Calculated properties

When monoclinic HfMoN (space group Pm, No. 6) is calculated with DFT-r2SCAN, the average volume per atom is 13.5 A^3/atom.

When NbAs2 (space group C2/m) is calculated with DFT (LDA), the average volume per atom is 17.5 A^3/atom. In the lab, it shows a volume of 18.01 Å³/atom (295 K, diffraction).

We ran optB88-vdW on tetragonal Zr2Rh (space group I4/mcm, No. 140) and found that its enthalpy of formation is -0.58 eV atom⁻¹.

We ran DFT-PBEsol on wurtzite InSb (space group P63mc) (remark: doubtful) and found that its C44 is 16.49 GPa, its polycrystalline Poisson's ratio ν (Hill average) is 0.309, its empirically estimated Vickers hardness is 2.916 GPa, its longitudinal sound speed in the polycrystalline material is 3.489 km/s, its transverse acoustic velocity vT in polycrystalline form is 1.835 km/s and its ΘD (elastic) is 188.1 K. Experiment gives InSb (F-43m) a Poisson's ratio of 0.298 (isotropic average of measured elastic constants), a microindentation hardness of 225 kgf/mm², a longitudinal speed of sound of 3.4 km/s, a transverse speed of sound of 1.91 km/s (293 K) and a Debye temperature of 202 K.

When SnPt2ReS8 (space group Cm) is calculated with r²SCAN+rVV10 (remark: doubtful: it includes the strain energy of another functional's geometry), the enthalpy of formation is -0.45 eV atom⁻¹.

We ran DFT-r2SCAN on hexagonal PdCu3InBi (space group P-6m2, No. 187) (at 8 GPa) and found that its (V − V0)/V0 is -6.720 %.

We ran HSE06@PBE on rhombohedral LiSbTe2 (space group R-3m, No. 166) (-3% biaxial strain in the (0001) plane, other dimensions held) and found that its calculated VBM–CBM gap is 0.87 eV.

We ran DFT-PBEsol on SnGe2Si3N8 (space group C2) (-2% biaxial strain in the (001) plane) and found that its CBM effective mass is 0.35 m_0.

When monoclinic ZrHf3Si4 (space group Pm, No. 6) is calculated with PET-MAD-S 1.6 (machine-learned potential), the enthalpy of formation is -0.89 eV atom⁻¹.

When B20 MnSi (space group P213, No. 198) (-2.25% biaxial strain in the (001) plane) is calculated with PET-OMat-S (machine-learned potential), the strain-induced change in total energy is 13.82 meV atom⁻¹ and the half-trace of the in-plane stress tensor (compression negative) is -8.869 GPa.

We ran DFT-r2SCAN on LiTi2Cr6O13 (space group R-3) and found that its magnetic moment is 0.86 μB/atom.

We ran DFT-PBEsol on a 2D sheet of CaI2 (on the lattice of PbI2) and found that its mean nearest-neighbour (NN) spacing is 3.131 angstrom, its thickness d from the bottommost to the topmost atom is 3.426 angstrom and its avg. NN distance at the Ca site (6 neighbors) is 3.131 angstrom.